NaNiMn2O6 in Cm / DFT-PBE / ρ 3.88 g/cm^3 / energy relative to competing phases -14 meV atom⁻¹ / E_coh per atom 4.76 eV/atom
Al2O3 in Pna21 / hybrid DFT (HSE06) / theoretical minimum direct band gap 7.04 eV / ρ 3.78 g/cm^3 / energy relative to competing phases 24 meV atom⁻¹; vs observed: density = 3.72 g/cm³ (κ); Al2O3 (R-3c): band gap = 9.0 eV
Mn7O12 in P-1 / DFT-PBE / ρ 4.80 g/cm^3 / energy relative to competing phases 4 meV atom⁻¹ / E_coh per atom 5.08 eV/atom / total DOS at the Fermi energy 0.08 per eV per atom
Mg4Ti4B6O5 in P-3m1 / DFT-PBE / magnetization M 0.0 Bohr magnetons per atom
cubic inverse perovskite Ba3SbN / r2SCAN+rVV10 / formation energy -1.1 eV/atom
ZrO2 in P4/nmm / DFT-PBE / ρ 6.38 g/cm^3 / energy relative to competing phases 208 meV atom⁻¹ / E_coh per atom 7.36 eV/atom; vs observed: ZrO2 (phase not stated): density = 6.1 g/cm³ (ceramic, hot isostatically pressed), cohesive energy = 7.573 eV per atom (heats of formation)
CuHg2InTe4 in I-42m / r2SCAN+rVV10 / magnetization M 0.0 Bohr magnetons per atom
CaAl2S4 in I-4 / HSEsol / formation energy -1.5 eV/atom
FeVO3 in R3c, transition: Néel / r2SCAN linear response / linear-response Curie–Weiss temperature ΘCW -832 K
La2Pd2In in P4/mbm / DFT (r2SCAN) / volume per atom 25 Å³ per atom
LuCoPb in P-62m / DFT (r2SCAN) / theoretical energy band gap 0.0 eV
BeClF in Cmc2_1 / r2SCANh / volume per atom 17 Å³ per atom
ordered K0.5Li0.5FeO2 in P-62c / DFT (r2SCAN) / ρ 2.99 g/cm^3 / E_coh per atom 4.74 eV/atom
La2CeO4Te in P4/mmm / DFT-PBE / ρ 6.65 g/cm^3 / energy relative to competing phases 26 meV atom⁻¹ / E_coh per atom 6.60 eV/atom
Li4EuTe3 in R-3m / DFT-PBE / maximum atomic magnetic moment μ_max 6.88 Bohr magnetons / spontaneous magnetization 0.39 T / lowest energy among non-FM spin configurations, referenced to FM 0.0 meV per magnetic atom
Cr2VF6 in C2 / r2SCAN+U / maximum atomic magnetic moment μ_max 3.13 Bohr magnetons / spontaneous magnetization 0.51 T / lowest energy among non-FM spin configurations, referenced to FM -19 meV per magnetic atom
Fe2O3 in C2 / r2SCAN+U / ρ 5.06 g/cm^3 / energy relative to competing phases 50 meV atom⁻¹; vs observed: Fe2O3 (α (hematite), R-3c): density = 5.26 g/cm³
Cu2HfTe3 in C2/m / DFT (r2SCAN) / ρ 7.59 g/cm^3 / energy relative to competing phases -31 meV atom⁻¹ / E_coh per atom 4.05 eV/atom
MnFeF4 in I4_1md / r2SCAN+U / largest altermagnetic splitting between spin-up and spin-down bands 0.31 eV / average AM spin splitting 0.064 eV / altermagnetic (AM) stabilisation energy ΔE = min(E_non-AM) − min(EAM) 7.3 meV per magnetic atom
BaRh2Sb2 in I4/mmm / r2SCAN+rVV10 / ρ 7.95 g/cm^3 / energy relative to competing phases -23 meV atom⁻¹ / E_coh per atom 4.66 eV/atom / total DOS at the Fermi energy 0.68 per eV per atom
Li3Hf4As5 in R-3m, spin-unpolarized / DFT (r2SCAN) / ρ 8.72 g/cm^3 / E_coh per atom 4.67 eV/atom / total DOS at the Fermi energy 0.31 per eV per atom
FeCo3Rh4 in Im-3m / DFT (r2SCAN) / magnetization M 1.8 Bohr magnetons per atom
ordered Ba0.5Ca0.5 in P4/mmm / DFT (r2SCAN) / formation energy 0.0 eV/atom
LuTaRu2Ge2 in P-62m / DFT-PBE / formation energy -0.6 eV/atom
InCrSe3 in R3m / r2SCAN+rVV10 / volume per atom 23 Å³ per atom
BaHgO2 in R-3m / r2SCANh / theoretical energy band gap 3.8 eV
Tl2TiS3 in P21/m / hybrid DFT (HSE06) / theoretical minimum direct band gap 0.99 eV
Rb2TiTeS2 in Cmcm / DFT (r2SCAN) / optical dielectric constant calculated with r2SCAN 5.56
CaGeSiO5 in C2/c / DFT (r2SCAN) / shear modulus 69 GPa / Young's modulus 180 GPa
K2RuBr6 in P2_1/c / DFT (r2SCAN) (remark: the magnetic order is undecided) / maximum atomic magnetic moment μ_max 1.44 Bohr magnetons / spontaneous magnetization 0.08 T / lowest energy among non-FM spin configurations, referenced to FM 0.0 meV per magnetic atom
Ir3PbBi2 in P6/mmm / DFT (r2SCAN) / magnetization M 0.0 Bohr magnetons per atom
Li3SbSe4 in P-43m / hybrid DFT (HSE06) / theoretical energy band gap 1.3 eV